First-principles data

Crystal, Symmetry, Case, measured, Theory, Remark, Calculated band-gap energy [eV]
K2LiSb, Cmcm, -, -, HSE06, -, 1.35
Nb3Co2PdSi3, P3m1, -, -, PBEsol, -, 0.00
C20H28Br2O4, P21/c, at 2 GPa, -, r2SCAN, -, 4.02
ordered InP0.6As0.4, C2, -, "InP0.6As0.4 (alloy, F-43m): band gap = 0.93 eV (film, 4 K, photoluminescence)", HSE06@PBE, -, 0.81
CSe2 (carbon diselenide), P42/mnm, P42/mnm before relaxation, -, HSE06, -, 2.93
NbMo3CN3, P3m1, -, -, HSE06, -, 0.00
ordered SnS0.5Se0.125Te0.375, C2/m, -, -, HSE06, -, 0.00
C3H6NSb, C2/c, under 1 GPa, -, HSE06+D3(BJ), -, 4.33
Sn3S2Te4, P3m1, -, -, HSE06, -, 0.00
MoF6 (molybdenum(VI) fluoride), Pnma, -, -, evGW0@r2SCAN, -, 8.19
Si3NbC2N2, R3m, -, -, PBEsol, -, 0.00
Ni3Cu5, P4mm, -, -, rSCAN, -, 0.00
TaP (tantalum monophosphide), I41md, +3% (100) biaxial strain, "unstrained TaP (I41md): band gap = 0 eV (metallic, no gap)", HISS, -, 0.00
chalcopyrite-type zinc silicon diphosphide, -, -0.8% (110) biaxial strain, "ZnSiP2 (chalcopyrite, I-42d): band gap = 2.1 eV (earlier experiments on single crystals)", GW (G0W0@r2SCAN), -, 1.97
MnRu2Ga, R-3m, "+1.5% biaxial strain in the (10-10) plane, other dimensions held", -, HSE06, -, 0.00
CaAg2AlSe4, I222, cell parameters taken from BaAg2AlSe4, -, optB86b-vdW, -, 0.00
AgSeO3, P21/m, -, -, evGW0@PBEsol, -, 1.83
Pb2CdSnTe4, R3m, -1.5% uniaxial strain parallel to [0001], -, HSE06, doubtful: the cell may not be fully relaxed, 0.60
Nb3B2, P4/mbm, +2.4% biaxial strain in the (001) plane, "unstrained Nb3B2 (P4/mbm): band gap = 0 eV (metallic, no gap)", BEEF-vdW, -, 0.00
Ca2PbO3, P-3m1, -, -, LDA, -, 2.01
CsIn3, I-4m2, -, -, HSE06, -, 0.22
FePt4Pd4, I4/mmm, -, -, SOGGA, -, 0.00
ordered MnHgSe0.5Te1.5, Cm, cell parameters taken from Zn2Hg2SeTe3, -, r2SCAN, -, 0.00
Zr3Pt4Sb4, I-42m, -, -, HSE06, -, 1.42